DFT (PBE) gives tetragonal KAgTa₂O₆ (P4/mmm, No. 123) ((1,1) superlattice) a density of 7.800 g/cm³, a mean distance to the nearest neighbour of 2.167 Å, a lattice constant a of 4.009 Å, a lattice constant c of 8.014 Å, a mean distance from K to its 12 nearest neighbours of 2.835 Å and a mean distance from Ag to its 12 nearest neighbours of 2.833 Å.
DFT-LDA predicts that triclinic Li₄TeSeO₆ (P1, No. 1) ((2,2) superlattice) has a density of 4.048 g/cm³, a mean distance to the nearest neighbour of 1.845 Å, a lattice constant a of 5.272 Å, a lattice constant b of 5.273 Å, a lattice constant c of 11.20 Å and a mean distance from Te to its 3 nearest neighbours of 1.892 Å.
DFT (PBEsol) gives trigonal GaAlBiSb (P3m1, No. 156) ((4,4) superlattice) a density of 5.846 g/cm³, a mean distance to the nearest neighbour of 2.692 Å, a lattice constant a of 4.399 Å, a lattice constant c of 28.98 Å, a mean distance from Bi to its 4 nearest neighbours of 2.723 Å and a mean distance from Sb to its 4 nearest neighbours of 2.681 Å.
DFT (PBE) predicts that tetragonal BaSrHfZrO₆ (P4/mmm, No. 123) ((2,2) superlattice) has a density of 6.679 g/cm³, a mean distance to the nearest neighbour of 2.255 Å, a lattice constant a of 4.187 Å, a lattice constant c of 16.75 Å, a mean distance from Zr to its 6 nearest neighbours of 2.098 Å and a mean distance from Hf to its 6 nearest neighbours of 2.089 Å.
DFT (PBEsol) predicts that CdMgTe2 (I-42d) has a density of 4.815 g/cm³, a mean distance to the nearest neighbour of 2.793 Å, a lattice constant a of 6.460 Å, a lattice constant c of 12.95 Å and a mean distance from Mg to its 4 nearest neighbours of 2.786 Å.
DFT (PBE) predicts that tetragonal Pb₂ZrTiO₆ (P4mm, No. 99) ((2,2) superlattice) has a density of 7.479 g/cm³, a mean distance to the nearest neighbour of 2.057 Å, a lattice constant a of 3.976 Å, a lattice constant c of 18.24 Å, a mean distance from Ti to its nearest neighbour of 1.752 Å and a mean distance from Zr to its nearest neighbour of 1.924 Å.
DFT (PBE) predicts that Be2YNbSiGe (P3m1) (1 + 1 superlattice) has a density of 5.432 g/cm³, a mean distance to the nearest neighbour of 2.390 Å, a lattice constant a of 3.766 Å, a lattice constant c of 7.481 Å, a mean distance from Si to its 3 nearest neighbours of 2.177 Å and a mean distance from Ge to its 3 nearest neighbours of 2.184 Å.
DFT (PBE) predicts that orthorhombic HfTiN (Cmmm, No. 65) ((1,1) superlattice) has a density of 9.525 g/cm³, a mean distance to the nearest neighbour of 2.141 Å, a lattice constant a of 7.027 Å, a lattice constant b of 7.563 Å, a lattice constant c of 3.154 Å and a mean distance from Ti to its 3 nearest neighbours of 2.110 Å.
DFT (PBE) predicts that monoclinic Pt₂NiPdGe₄ (Pm, No. 6) ((1,1) superlattice) has a density of 10.94 g/cm³, a mean distance to the nearest neighbour of 2.470 Å, a lattice constant a of 5.705 Å, a lattice constant b of 3.657 Å, a lattice constant c of 6.155 Å and a β of the conventional cell of 90.12 °.
DFT (PBE) predicts that cubic SrTiO3 (Pm-3m) has a density of 4.988 g/cm³, a mean distance to the nearest neighbour of 2.132 Å, a lattice constant a of 3.938 Å and a mean distance from Sr to its 12 nearest neighbours of 2.785 Å. When it is measured, the density is 5.12 g/cm³ (tausonite, cubic perovskite) and a = 3.905 Å (diffraction).
DFT (PBE) gives trigonal CdMnS₂ (P3m1, No. 156) a density of 4.003 g/cm³, a mean distance to the nearest neighbour of 2.458 Å, a lattice constant a of 4.091 Å, a lattice constant c of 6.627 Å and a mean distance from Mn to its 4 nearest neighbours of 2.453 Å.
DFT (PBE) predicts that trigonal FeNiSeTe (P3m1, No. 156) ((1,1) superlattice) has a density of 7.619 g/cm³, a mean distance to the nearest neighbour of 2.576 Å, a lattice constant a of 3.853 Å, a lattice constant c of 5.443 Å, a mean distance from Fe to its 8 nearest neighbours of 2.644 Å and a mean distance from Ni to its 8 nearest neighbours of 2.630 Å.